Calculations on Zr4NiPd3Sb4 (Fmm2) with SOGGA11 yield a density of states N(E) averaged over approximately EF ± 0.4 eV of 0.779 states/eV per atom.

Calculations on LiCl (lithium chloride) (P63mc) with GGA-PBEsol (remark: without LO-TO splitting) yield a highest optical phonon frequency at Γ of 373 1/cm. Experiment gives LiCl (Fm-3m) a highest zone-centre phonon of 201 cm⁻¹ (film, far-infrared transmission).

Calculations on Cu2MnSiSSe3 (Cm) with LC-ωPBE yield a highest spin moment of any atom of 4.482 Bohr magnetons and a median photon energy of the optical transitions of 11.57 eV.

With GGA-PBEsol, we obtain for CrAu2 (I4/mmm) (+2.4% uniaxial strain along [001], other dimensions held) a density of states N(E) averaged over approximately EF ± 0.4 eV of 0.680 states/eV per atom, a highest spin moment of any atom of 3.387 Bohr magnetons, an orbital moment m_orb of the most strongly magnetic element of -0.043 Bohr magnetons, an energy relative to the unstrained structure of 6.170 meV per atom and a σ (uniaxial, tension positive) of 5.274 GPa.

With rVV10, we obtain for C12H10Cl2HgN2O4 (P-1) a CBM effective mass of 4.82 mₑ.

Calculations on SrSnTi2O6 (R3) (pressure: 4 GPa) with TM (remark: doubtful) yield a CBM effective mass of 3.55 mₑ.

Calculations on Mo7RhNi2 (P3m1) with PET-OMat-S (machine-learned potential) yield a minimum optical phonon frequency ω_min at the Γ point (imaginary modes negative) of -55.42 1/cm.

Calculations on SnCdTeSe (P4/mmm) (pressure: 2 GPa) with DFT-LDA yield a density of states N(E) averaged over approximately EF ± 0.2 eV of 0.179 states/eV per atom and a ⟨vF⟩ of 7.755 10⁵ m/s.

With DFT-LDA, we obtain for Cd4HgSTe4 (R3m) a computed electronic band gap of 0.00 eV.

With TASK, we obtain for Mo5V3 (Cmmm) (on the lattice of Mo5Cr3) a density of states N(E) averaged over approximately EF ± 0.2 eV of 0.442 states/eV per atom.

With DFT-LDA, we obtain for Cr3FeCo4 (I4/mmm) (remark: doubtful) a net magnetization of 0.13 Bohr magnetons per atom.

Calculations on TiRh6Au2 (Immm) with r²SCAN yield a density of states N(E) averaged over approximately EF ± 0.2 eV of 1.071 states/eV per atom.

With SevenNet-0 (machine-learned potential), we obtain for Ti2NiAl2 (R3m) an elastic tensor component C44 of 16.82 GPa, a Poisson's ratio from the Hill-averaged bulk and shear moduli of 0.455, a speed of sound (longitudinal, polycrystalline) of 5.312 km/s, a transverse acoustic velocity vT in polycrystalline form of 1.526 km/s and a Debye temperature from elastic constants of 208.6 K.

Calculations on K2NiCoH6 (P-3m1) with MACE-MPA-0 (machine-learned potential) yield an isotropic shear modulus μ (Hill approximation) of 15.50 GPa, an E_VRH of 39.85 GPa, an elastic tensor component C11 of 49.26 GPa, an elastic tensor component C12 of 16.88 GPa, an elastic tensor component C13 of 2.15 GPa and an elastic tensor component C33 of 162.4 GPa.

With MS2, we obtain for Na2CrO4 (R-3) (+1% biaxial strain in the (0001) plane) a computed electronic band gap of 3.17 eV.

Calculations on Na2Rb2TeSe (Imma) with GGA-PBEsol yield a CBM effective mass of 0.26 mₑ.